DFT results

Task: estimate the r²SCAN result for tetragonal Ti4VN5 (I4/m, no. 87).
Answer: bulk modulus 287 GPa

Q: What does r²SCAN give for Ru3OsGa4Al4 (P3212)?
A: The bulk modulus is 190 GPa.

Task: estimate the r²SCAN result for Rh3Ir5Sb8Se6S2 (P1).
Answer: bulk modulus 135 GPa

Q: What does r²SCAN give for trigonal CuBe2AlO4 (P-3m1, no. 164)?
A: The bulk modulus is 206 GPa.

Q: What does r²SCAN+rVV10 give for ZnSe?
A: The bulk modulus is 68 GPa.
As measured, it has a bulk modulus of 64.9 GPa (polycrystal, ultrasonic pulse-echo overlap).

Q: What does r²SCAN give for Ti2SiN (R-3m)?
A: The bulk modulus is 181 GPa.

Task: estimate the r²SCAN result for monoclinic Ba3Pb2Be4Ti4O17 (C2, no. 5).
Answer: bulk modulus 121 GPa

Task: estimate the r²SCAN result for Cu3Al13O26H10 (R-3m).
Answer: bulk modulus 177 GPa

Q: What does r²SCAN+rVV10 give for monoclinic AuTaO4 (C2/c, no. 15)?
A: The bulk modulus is 81 GPa.

Task: estimate the r²SCAN result for triclinic Ba2Ta5Nb10O32 (P-1, no. 2).
Answer: bulk modulus 142 GPa

Q: What does r²SCAN+rVV10 give for cubic WTeI (F-43m, no. 216)?
A: The bulk modulus is 55 GPa.

Task: estimate the r²SCAN result for rhombohedral Ti2Cu2Be15 (R-3m, no. 166).
Answer: bulk modulus 136 GPa